DFT results

| formula | symmetry | system | experiment | functional | result |
|---|---|---|---|---|---|
| BiVO3 | R3c | - | - | r²SCAN | total magnetic moment per atom 0.40 μ_B/atom |
| AlGeTe | R-3m | - | - | HSE | calculated bandgap energy 1.11 eV |
| V2W | I4/mmm | - | - | r²SCAN | total magnetic moment per atom 0.00 μ_B/atom |
| Sc15Zr21B4C36 | P4mm | - | - | r²SCAN | crystallographic density Dx 5.19 g/cc; ΔE vs. competing phases 57 meV/atom; E_coh 7.09 eV per atom; density of states at the Fermi level 0.23 per eV per atom |
| Tl2Sr3O4 | P-3m1 | - | - | derived from HSE06, and from the study of doping limits (r2SCAN+rVV10, against HSE06's band edges) | energy difference between the n-type and p-type doping limits 1.85 eV |
| In2SnN2 | P6_3/mmc | - | - | r²SCAN | formation energy 0.35 eV per atom |
| Y4Rh3 | I-43d | (321) surface | - | r²SCAN | E_surf 1.23 J/m2 |
| Ca2YMoO5N | Cmc2_1 | - | - | r²SCAN | cell volume per atom 14.4 A^3/atom |
| CaMg2Zr3N6 | P-3m1 | (01-14) surface | - | r²SCAN | valence band maximum below the vacuum level 3.91 eV |
| Gd2FeN3 | Immm | - | - | r²SCAN | max. atomic moment 6.86 μB; saturation magnetization 0.00 T; energy of the lowest non-ferromagnetic order relative to the ferromagnetic state -88 meV per magnetic atom |
| Mg3Mn2(CN2)5 | C2/m | - | - | r2SCAN+rVV10, without spin-orbit coupling, averaged at 300 K, over all directions | average hole effective mass 1.52 m0 |
| MgHg2 | P-3m1 | - | MgHg2 (I4/mmm): volume = 21.60 Å³/atom (diffraction) | r2SCAN+U+rVV10 | cell volume per atom 21.9 A^3/atom |
| Nd2MgGe2 | P4/mbm | - | - | r²SCAN | crystallographic density Dx 6.21 g/cc; ΔE vs. competing phases -30 meV/atom; density of states at the Fermi level 0.33 per eV per atom |
| Ca2PN3 | Cmce | - | - | r²SCAN | calculated bandgap energy 3.09 eV |
| AlGeAsO6 | Pc | - | - | r2SCAN+rVV10 | electron density-of-states effective mass 0.32 m0; m*_DOS,h 4.42 m0; minimum energy separation to the next conduction band for states near the CBM 1.39 eV; electron effective mass in the lightest direction 0.32 m0; electron effective mass in the heaviest direction 0.33 m0; splitting between the spin-up and spin-down conduction band minima 0.00 eV |
| Fe2CoB3 | P-1 | (102) surface | - | r²SCAN | E_surf 2.13 J/m2 |